Calculated properties

Compound	Space group	Case	Method	Result	experiment
Cu₂ZnSiS₄	C2/m, no. 12	-	r2SCAN+rVV10	formation energy -0.6 eV per atom	-
Ni₃MnO₆	R3, no. 146	-	r2SCAN+U	calculated least direct gap 1.12 eV	-
HgZn17PdTe18	Pmn21	(010) surface	the study of adsorption in HSE06+D4 (starting from r2SCAN's structures)	adsorption energy of O by HSE06+D4 2.16 eV; adsorption energy of S by HSE06+D4 0.42 eV; adsorption energy of O less that of S by HSE06+D4 1.74 eV	-
(011̄8)-oriented Hf₄P₂N₃ surface	R3̄m, no. 166	-	r²SCAN	surface energy 1.1 J/m²	-
SrBi2O6	P-31m	-	r²SCAN	volume 16 Å³ per atom	volume 15.77 Å³/atom (diffraction)
Ni₇H₈	Fm3̄m, no. 225	-	r²SCAN	density 7.26 g/cm³; energy above competing phases 8 meV/atom; cohesive energy 3.42 eV/atom; states at Fermi level 0.29 per eV per atom	-
LiTaB₃	R3̄m, no. 166	-	r2SCAN+rVV10	formation energy -0.6 eV per atom	-
ZnBe3Se3S	Pmn21	Li on Be's site	r2SCAN+rVV10, against HSE06's band edges	defect's acceptor level, above the valence-band top 0.58 eV; defect's deepest level, from the nearer band edge 0.58 eV; peak energy of the acceptor's emission 3.14 eV; defect's classical barrier to capture 11.46 eV	-